Calculations on monoclinic Se<sub>4</sub>WZr (Cm, monoclinic) with r2SCAN+D3(BJ) yield a mean atomic volume of 23 Å3/atom.

Calculations on cubic Cr<sub>2</sub>V (Fd-3m, cubic) with SevenNet-l3i5 (machine-learned potential) yield a mean atomic volume of 12 Å3/atom.

With r2SCAN, we obtain for orthorhombic In<sub>4</sub>PtRh (Pmmn, orthorhombic) (periodic 2/2 multilayer) a mean atomic volume of 22 Å3/atom.

Calculations on Sc2ZnSe (Cmcm) with PBEsol yield a mean atomic volume of 19 Å3/atom.

With HSE06, we obtain for tetragonal Ba<sub>2</sub>OTe (P4/nmm, tetragonal) a mean atomic volume of 32 Å3/atom. Measurements on it find a volume of 31.49 Å³/atom (200 K, diffraction).

Calculations on cubic ordered RhAl<sub>0.5</sub>In<sub>0.5</sub> (Fm-3m, cubic) (periodic 1/1 multilayer) with MACE-MPA-0 (machine-learned potential) yield a mean atomic volume of 15 Å3/atom.

Calculations on cubic AlFeHfIr (F-43m, cubic) with PET-OMat-S (machine-learned potential) yield a mean atomic volume of 15 Å3/atom.

Calculations on tetragonal CuPdSn (I4/mmm, tetragonal) with r2SCAN yield a mean atomic volume of 17 Å3/atom.

With r2SCAN, we obtain for beta-cristobalite-type GeO<sub>2</sub> (I-42d, tetragonal) (remark: doubtful: two programs disagree under PBEsol) a mean atomic volume of 16 Å3/atom. Experimentally, GeO2 (P42/mnm) has a volume of 9.26 Å³/atom (diffraction).

Calculations on monoclinic CoPdSi<sub>2</sub> (P2<sub>1</sub>/m, monoclinic) (periodic 1/1 multilayer) with HSE06 yield a mean atomic volume of 13 Å3/atom.

With PBEsol, we obtain for tetragonal Bi<sub>2</sub>OYb<sub>4</sub> (I4/mmm, tetragonal) a mean atomic volume of 24 Å3/atom.

Calculations on tetragonal Fe<sub>4</sub>GeSiTi<sub>2</sub> (P4/nmm, tetragonal) (periodic 2/2 multilayer) with PBEsol yield a mean atomic volume of 11 Å3/atom.

With HSE06, we obtain for hexagonal GeSiY (P6/mmm, hexagonal) (periodic 2/2 multilayer) a mean atomic volume of 20 Å3/atom.

With Stillinger-Weber (force field), we obtain for Cd2SeS (P3m1) (1 + 1 superlattice) a mean atomic volume of 26 Å3/atom.

With PBEsol, we obtain for Pt2Ge2TeSe (P21) (2 + 2 superlattice) a mean atomic volume of 19 Å3/atom.

With LDA, we obtain for reidite (O<sub>4</sub>SiZr) (I4<sub>1</sub>/a, tetragonal) a mean atomic volume of 10 Å3/atom. When O4SiZr (I41/a) is measured, the volume is 9.81 Å³/atom (diffraction).